Computed values

Compound; Symmetry; Functional; Result; experiment
cubic perovskite PbMoO3; -; DFT (PBE); "volumetric mass density 8.995 g/cc; mean distance to the closest neighbouring atom 2.175 angstrom; lattice parameter a 4.017 angstrom; average nearest-neighbor distance at the 6-coordinate Mo site 2.009 angstrom"; a = 3.999 Å (neutron powder diffraction at room temperature)
CdSn3O4; P4mm; rev-vdW-DF2; "volumetric mass density 6.130 g/cc; mean distance to the closest neighbouring atom 2.230 angstrom; lattice parameter a 3.920 angstrom; lattice parameter c 9.389 angstrom; average nearest-neighbor distance at the 4-coordinate Cd site 2.206 angstrom"; -
Al3PAs2; Imm2; DFT (PBEsol); "volumetric mass density 3.283 g/cc; mean distance to the closest neighbouring atom 2.401 angstrom; lattice parameter a 3.968 angstrom; b-axis lattice constant 11.90 angstrom; lattice parameter c 5.608 angstrom; average nearest-neighbor distance at the 4-coordinate Al site 2.430 angstrom"; -
PbGe3SeSTe2; Pm; DFT (PBE); "volumetric mass density 6.017 g/cc; mean distance to the closest neighbouring atom 2.722 angstrom; lattice parameter a 6.126 angstrom; b-axis lattice constant 4.159 angstrom; lattice parameter c 8.617 angstrom; β angle of the conventional unit cell 95.88 °"; -
B2 ScIr; Pm-3m; DFT (r2SCAN); "volumetric mass density 11.82 g/cc; mean distance to the closest neighbouring atom 2.787 angstrom; lattice parameter a 3.218 angstrom; average nearest-neighbor distance at the 8-coordinate Sc site 2.787 angstrom"; a = 3.205 Å (CsCl type)
KBiHf2O6; Fm-3m; DFT (PBE); "volumetric mass density 8.167 g/cc; mean distance to the closest neighbouring atom 2.245 angstrom; lattice parameter a 8.292 angstrom; min. NN distance for Bi 2.932 angstrom"; -
W5Ge3; I4/mcm; DFT (PBE); "volumetric mass density 15.29 g/cc; mean distance to the closest neighbouring atom 2.581 angstrom; lattice parameter a 9.876 angstrom; lattice parameter c 5.064 angstrom; mean first-shell distance at the W site 2.797 angstrom"; a = 9.81, c = 4.92 Å (W5Si3 type, quenched from 77 kbar synthesis, X-ray powder diffraction)
HfO2 (hafnium(IV) oxide); Pca2_1; DFT (LDA); "volumetric mass density 10.94 g/cc; mean distance to the closest neighbouring atom 2.042 angstrom; lattice parameter a 5.166 angstrom; b-axis lattice constant 4.965 angstrom; lattice parameter c 4.983 angstrom; min. NN distance for Hf 2.014 angstrom"; HfO2 (tetragonal, P42/nmc): density = 10 g/cm³ (high-temperature form)
NiS (nickel sulphide); F-43m; DFT (PBE); "volumetric mass density 4.688 g/cc; mean distance to the closest neighbouring atom 2.186 angstrom; lattice parameter a 5.047 angstrom; average nearest-neighbor distance at the 4-coordinate Ni site 2.186 angstrom"; NiS (rhombohedral, R3m): density = 5.374 g/cm³ (calculated from X-ray cell)
MoAl2; I4/mmm; DFT (PBEsol); "volumetric mass density 5.496 g/cc; mean distance to the closest neighbouring atom 2.671 angstrom; lattice parameter a 3.217 angstrom; lattice parameter c 8.753 angstrom; average nearest-neighbor distance at the 14-coordinate Mo site 2.871 angstrom"; -
Ta3VO8; Cmmm; DFT (PBE); "volumetric mass density 8.502 g/cc; mean distance to the closest neighbouring atom 2.016 angstrom; lattice parameter a 6.787 angstrom; b-axis lattice constant 6.874 angstrom; lattice parameter c 6.044 angstrom; average nearest-neighbor distance at the 6-coordinate Ta site 2.034 angstrom"; -
GaIn2; P-3m1; DFT (PBEsol); "volumetric mass density 7.137 g/cc; mean distance to the closest neighbouring atom 3.128 angstrom; lattice parameter a 3.192 angstrom; lattice parameter c 7.894 angstrom; average nearest-neighbor distance at the 12-coordinate In site 3.224 angstrom"; -